{"compound": "Zn4S3Se", "space_group": "P3m1", "system": "neutral S vacancy (site 1 of 3), 32-atom cell, from the pure elements", "method": "DFT-LDA", "E_form [eV]": 4.7}
{"compound": "tetragonal C2 Ta1 Zr1", "space_group": "#123", "method": "PET-OMAD-S (machine-learned potential)", "Voigt–Reuss–Hill shear modulus [GPa]": 161.9, "E_VRH [GPa]": 402.7, "enthalpy of mixing ΔH_mix from the Fm-3m end members TaC and ZrC [meV per atom]": -39.68, "Poisson's ratio from the Hill-averaged bulk and shear moduli": 0.244, "longitudinal wave speed cL in a polycrystal [km/s]": 6.743, "transverse elastic wave velocity in the polycrystal [km/s]": 3.925}
{"compound": "tetragonal Al2 Nb1 Ni1", "space_group": "#119", "system": "Si_Al defect (site 2 of 2), 1 of 18 replaced", "method": "GGA-PBEsol", "average DOS within approximately ±0.4 eV of the Fermi level [states/eV per atom]": 0.812}
{"compound": "hexagonal ordered W0.5Mo0.5S2", "space_group": "#187", "system": "V_Mo (q = 0) defect, simulation box of 24 atoms", "method": "PW91", "remark": "doubtful: the moment doesn't fit the electron count, so bands are partly filled on this k-mesh", "net spin magnetization integrated over the cell [μB]": 1.826, "maximum site-projected spin moment [μB]": 0.239}
{"compound": "α-Ga2O3", "space_group": "R-3c", "system": "(0001) surface, 4.5 Å film", "method": "GGA-PBEsol", "surface energy γ [J/m^2]": 1.2}
{"compound": "cubic Li1 Pd2 Sn1", "space_group": "#225", "system": "V_Pd (q = 0) defect, 32-atom supercell, elemental reference states", "method": "SCAN", "remark": "doubtful: it includes the strain energy of another functional's geometry", "E_form [eV]": 0.8}
{"compound": "triclinic Ir3 Se4 Te4", "space_group": "#2", "system": "Br_Se defect (3-fold site), 1 of 12 replaced", "method": "GGA-PBEsol", "unit cell dimension a [Å]": 6.114, "unit cell dimension b [Å]": 6.172, "lattice parameter c [Å]": 6.249, "average distance from the dopant site to its 3 nearest neighbors [Å]": 2.758, "relative change in volume per atom [%]": 0.355}
{"compound": "diamond (C)", "method": "RPBE", "volume [A^3/atom]": 6, "measured": "volume 5.67 Å³/atom (diffraction)"}
{"compound": "monoclinic Pb2 S3 Se3 Sn4", "space_group": "#6", "method": "GGA-PBE", "computed ε(lowest unoccupied) − ε(highest occupied) [eV]": 0.021}
{"compound": "Cd1 O1", "system": "(001)-cut slab, thickness of about 12 Å, with substitution of the outermost Cd by Sr", "method": "HSE", "computed minimum direct band gap [eV]": 2.264}
{"compound": "wurtzite ZnTe", "space_group": "P63mc", "method": "MACE-MPA-0 (machine-learned potential)", "E_form [eV per atom]": -0.5, "measured": "ZnTe (F-43m): formation enthalpy -119.3 kJ/mol (298 K)"}
{"compound": "trigonal Cu2 Ga1 In1 O4", "space_group": "#164", "method": "GGA-PBE", "lowest optical-branch frequency at the BZ center (negative for an imaginary mode) [cm^-1]": 47.36}
{"compound": "Bi2 Te3", "system": "two-dimensional crystal", "method": "GGA-PBEsol", "electron affinity (EA) [eV]": 4.6}
{"compound": "orthorhombic Ge2 Ni1 Pd1", "space_group": "#31", "system": "(100) face, film 5.2 angstroms in thickness", "method": "GGA-PBE", "work function Φ [eV]": 4.3}
{"compound": "monoclinic ordered Sn0.1Si0.4Ge0.5", "space_group": "#8", "system": "V_Ge (q = 0) defect (site 3 of 5), simulation box of 30 atoms", "method": "GGA-PBEsol", "average DOS within approximately ±0.4 eV of the Fermi level [states/eV per atom]": 0.207}
{"compound": "IrCo2Ni", "space_group": "Pmmm", "method": "GGA-PBE", "remark": "not the ground state", "total magnetic moment per atom [Bohr magnetons per atom]": 1.0}
{"compound": "cubic Cu3 Ni1", "space_group": "#221", "system": "Mn_Cu defect, x_Mn = 4.17%", "method": "WC", "average DOS within approximately ±0.4 eV of the Fermi level [states/eV per atom]": 0.497, "electron spin polarization in an energy window around EF [%]": -5.74, "net spin magnetization integrated over the cell [μB]": 4.488, "maximum site-projected spin moment [μB]": 3.361}
{"compound": "Al1 B1 N2", "system": "(11-20)-cut slab, thickness ≈ 7 Å, indices referred to the ordered cell", "method": "optB88-vdW", "electron affinity (EA) [eV]": 2.8}
{"compound": "trigonal C1 N2 Ti2 V1", "space_group": "#156", "system": "(11-20) face, film 4.4 angstroms in thickness", "method": "r²SCAN", "average DOS within approximately ±0.2 eV of the Fermi level [states/eV per atom]": 0.496}
{"compound": "tetragonal Al3 As2 Sb1", "space_group": "#119", "system": "(100) face, film 6.3 angstroms in thickness", "method": "GGA-PBE", "surface energy γ [J/m^2]": 0.7}
{"compound": "tetragonal C1 N2 Nb4", "space_group": "#139", "system": "(100) face, film 4.4 angstroms in thickness", "method": "r²SCAN", "remark": "doubtful: it includes the strain energy of another functional's geometry", "surface energy γ [J/m^2]": 1.7}
{"compound": "Mg4TeSe3", "space_group": "P-43m", "system": "neutral Mg vacancy, 32-atom cell", "method": "SCAN", "net spin magnetization integrated over the cell [μB]": 2, "maximum site-projected spin moment [μB]": 0.322}
{"compound": "KHgAs", "space_group": "P63/mmc", "system": "neutral As vacancy, 24-atom cell", "method": "r²SCAN", "remark": "doubtful: the moment doesn't fit the electron count, so bands are partly filled on this k-mesh", "net spin magnetization integrated over the cell [μB]": 0.778, "maximum site-projected spin moment [μB]": 0.049}
{"compound": "cubic Ag3 O4 Sb1", "space_group": "#218", "method": "revTPSS", "volume [A^3/atom]": 15}
{"compound": "tetragonal ordered Al0.5Ga0.5P", "space_group": "#115", "method": "PET-MAD-S 1.6+D3(BJ) (machine-learned potential)", "volume [A^3/atom]": 20}
{"compound": "La1 Sr1", "system": "(11-20)-cut slab, ca. 12 Å thick", "method": "GGA-PBEsol", "unit cell dimension a [Å]": 6.439, "unit cell dimension b [Å]": 6.673, "average distance from each atom to its closest neighbor [Å]": 3.532, "thickness between the outermost atoms [Å]": 10.45}
{"compound": "monoclinic Ge1 S2 Se2 Sn1", "space_group": "#6", "system": "two-dimensional crystal, 1 layer thick", "method": "GGA-PBEsol", "remark": "doubtful", "ionisation energy [eV]": 6.1}
{"compound": "rhombohedral Co1 Ni1 Si4", "space_group": "#166", "method": "WC", "average DOS within approximately ±0.2 eV of the Fermi level [states/eV per atom]": 0.172}
{"compound": "chalcopyrite AgGaS2", "space_group": "I-42d", "system": "(110) surface, 8.0 Å film", "method": "rev-vdW-DF2", "remark": "doubtful: it includes the strain energy of another functional's geometry", "surface energy γ [J/m^2]": 0.5}
{"compound": "trigonal Mo2 Se7 Te1 W2", "space_group": "#156", "system": "V_W (q = 0) defect (site 2 of 2), 36-atom supercell, elemental reference states", "method": "PBE+D3(BJ)", "E_form [eV]": 4.9}
{"compound": "S3 Sc4 Se1 Te2", "system": "two-dimensional crystal", "method": "DFT-LDA", "remark": "doubtful: it includes the strain energy of another functional's geometry", "mixing enthalpy ΔH_mix with respect to Sc4SeTe5 and Sc4SeS5 in the same 2D structure [meV per atom]": 38.79}
{"compound": "rhombohedral Al2 N1 P1", "space_group": "#166", "system": "P_Al (q = 0) defect, simulation box of 28 atoms", "method": "TPSS", "average DOS within approximately ±0.4 eV of the Fermi level [states/eV per atom]": 0.185}